| formula | space group | case | theory | remark | result | experiment |
|---|---|---|---|---|---|---|
| AsTe | Fm-3m | +1.2% shear strain between [001] and [110] | PET-OMat-S (machine-learned potential) | - | energy relative to the unstrained cell 0.120 meV/atom; shear stress 0.119 GPa | - |
| NiCr4Ta5 | P4/mmm, No. 123 | - | BLYP | - | density of states within about 0.2 eV of the Fermi level 1.001 states/eV per atom | - |
| AgNb4 | Fmmm, No. 69 | - | MACE-MPA-0 (machine-learned potential) | - | volume 18.1 Å³/atom | - |
| HfZr2S3Se3 | Cm | - | rev-vdW-DF2 | - | volume 23.7 Å³/atom | - |
| C6H18AlCl3N2 | Pnma, No. 62 | - | HSE06+D3 | - | lattice constant a 9.437 Å; lattice constant b 9.888 Å; lattice constant c 12.83 Å; density 1.396 g/cm³; mean distance to the nearest neighbour 1.259 Å; shortest distance from Al to its first shell of neighbours 2.165 Å | a = 9.645, b = 9.994, c = 12.918 Å (203 K, diffraction, on the paper's own axes) |
| Ag2FeSe2O6 | R-3m | - | hybrid DFT (HSE06) | not the ground state | largest spin moment on one atom 3.672 μB | - |
| ZrSn2Se5Te | P3m1, No. 156 | - | r2SCAN+rVV10 | - | energy of formation -0.75 eV/atom | - |
| Al2Cu3Co3 | Amm2, No. 38 | biaxially strained by +0.75% in the (001) plane | DFT (PBEsol) | - | density of states within about 0.2 eV of the Fermi level 0.921 states/eV per atom; spin polarisation near the Fermi level -51.34 %; largest spin moment on one atom 0.937 μB; energy relative to the unstrained cell 1.078 meV/atom; mean in-plane stress, positive in tension 2.203 GPa | - |
| Ga3Al3Pd4 | Pc, No. 7 | - | PET-OMAD-S (machine-learned potential) | - | volume 15.9 Å³/atom | - |
| Mo4Cr3AlNb8 | Pm-3m, No. 221 | - | MACE-MPA-0 (machine-learned potential) | - | bulk modulus 221 GPa | - |
| ScGeSbS4 | R3m | - | vdW-DF-C09 | - | calculated band gap 0.00 eV | - |
| Sc5Co4Sn | P4/mmm | - | DFT (r2SCAN) | doubtful: it relaxed to a cell whose proportions differ from the given one's by over 8% | elastic constant C13 63.20 GPa; elastic constant C33 152.8 GPa; elastic constant C44 60.00 GPa; largest spin moment on one atom 1.339 μB; orbital moment of the most magnetic element 0.046 μB; Poisson's ratio (Hill average) 0.246 | - |